Computed values

Crystal; Symmetry; Case; Theory; Remark; Result; lab value
Ba2BiSbO6; R-3; -; AM05; -; frequency of the highest optical mode at Γ in the computed cell 635.8 1/cm; -
Cd2In2O5; R3m; -; DFT (PBEsol); -; "elastic constant C44 22.61 GPa; Poisson's ratio νH in the Hill approximation 0.405; vL (polycrystal) 4.973 km/s; S-wave velocity of the polycrystalline material 1.986 km/s; Debye temperature ΘD from the average sound velocity 274.0 K"; -
Si2SnGe; Cc; +2% uniaxial strain along [001], other dimensions held; GFN1-xTB (tight binding); without LO-TO splitting; highest-frequency Γ mode without LO–TO splitting 453 1/cm; -
Mg2AgZn2Hg; C2/m; +0.75% biaxial strain in the (001) plane; DFT (PBEsol); doubtful; E(ε) − E(0) 0.968 meV per atom; -
MoAl₅; R3̄c; -; r2SCAN meta-GGA; -; ρ(300 K) 20 μΩ cm; -
Ti₂CuGe; P4/mmm; +0.5% biaxial strain in the (001) plane; HSE06 hybrid DFT; -; "D(E) averaged from about 0.2 eV below to about 0.2 eV above EF 0.683 states/eV per atom; mean Fermi speed 3.395 10⁵ m/s; E(ε) − E(0) 0.456 meV per atom; average in-plane stress (tensile positive) 0.848 GPa"; -
Ba₂ScSbO₆; Fm3̄m; -; SCAN; -; average volume per atom 14 Å3/atom; -
HgHfN₂; R3̄m; -; DFT (PBEsol); -; min. optical phonon freq. at Γ (imag. as negative) 67.01 1/cm; -
AuInS₂; R3̄m; -; HSE06 hybrid DFT; -; calculated smallest direct gap 2.079 eV; -
Li4Cl3Br; Pm-3m; +2.4% biaxial strain in the (001) plane; r2SCAN meta-GGA; -; average volume per atom 18 Å3/atom; -
Pt₃S₈; R3̄; -; DFT (PBEsol); -; average volume per atom 18 Å3/atom; -
Ga₄AlP₅; Imm2; -; HSE06 hybrid DFT; -; calculated VBM–CBM gap 2.3 eV; -
Bi₂O₂S; P3̄m1; +2% biaxial strain in the (0001) plane, other dimensions held; SOGGA11; -; average in-plane stress (tensile positive) 3.930 GPa; -
Zr₂GeTiO₈; I4̄; -; N12; -; calculated VBM–CBM gap 3.2 eV; -
Pd5CdP; P4/mmm; -; r2SCAN+rVV10+SOC; -; formation energy from the elements -0.5 eV per atom; -
h-BN; P6₃/mmc; -; DFT-LDA; without LO-TO splitting; highest-frequency Γ mode without LO–TO splitting 1392 1/cm; highest zone-centre phonon = 1367 cm⁻¹ (hexagonal, AA' stacking, infrared spectroscopy)